Calculations on an ultrathin sheet of ZrSnS2Se2 [Pm] (2-layer) with PBE+D3(BJ) (remark: doubtful) yield a WF of 5.9 eV.
With DFT (LDA), we obtain for the (11-20) surface of Ti2CN [R-3m] (8.9 Å film) a WF of 4.0 eV.
With optB88-vdW, we obtain for intermetallic SrLa(11-20) surface [P-6m2] (film thickness 5.8 Å) a WF of 1.6 eV.
Calculations on hcp Ni(10-10) surface [P6_3/mmc] (film thickness 10.6 Å) with r²SCAN+rVV10 yield a WF of 4.9 eV. Experiment gives Ni (Fm-3m) a work function of 5.35 eV.
With DFT (LDA), we obtain for the (10-10) surface of ZrMo2N3 [P6322] (8.7 Å film) a WF of 3.5 eV.
Calculations on Ga3N2As(100) surface [I-4m2] (film thickness 7.0 Å) with DFT (PBE) yield a WF of 4.0 eV.
Calculations on a slab model of the (11-20) surface of intermetallic AgCd (thickness: approx. 8 Å) with DFT (PBEsol) yield a WF of 4.2 eV.
Calculations on a slab model of the (100) surface of MnAlGe (manganese aluminum germanide) (approximately 8 Å thick, with Hf on the outermost Mn sites) with DFT (r2SCAN) yield a WF of 3.5 eV.
Calculations on the (11-20) surface of HfVN2 (hafnium vanadium nitride) [P-6m2] (film thickness 4.4 Å) with DFT (PBEsol) yield a WF of 3.6 eV.
Calculations on the (100) surface of ZrTiSi2 [Pmn21] (7.4 Å film) with r²SCAN+SOC yield a WF of 3.7 eV.
With DFT (PBE), we obtain for bcc Fe(001) surface (film thickness 14.2 Å) a WF of 3.9 eV. When it is measured, the work function is 4.67 eV ((001) face).
With DFT (r2SCAN), we obtain for eta-AuSn4(001) surface [Ccce] (film thickness 13.0 Å) a WF of 4.3 eV.
With DFT (PBE), we obtain for MnP-type PdSi(001) surface (film thickness 9.1 Å) a WF of 4.6 eV.
With DFT (LDA), we obtain for the (110) surface of Mn2CdSi (manganese cadmium silicide) [P4/mmm] (film thickness 5.8 Å) a WF of 4.5 eV.
With DFT (PBEsol), we obtain for MnP-type PdGe(010) surface [Pnma] (film thickness 3.5 Å) a WF of 4.8 eV.
With PBE+D3(BJ), we obtain for aluminum on the tin site (site 1 of 2) in a sheet of CdSn3O4 (cadmium tin oxide) (8.33% Al substitution) (remark: doubtful) a WF of 3.5 eV.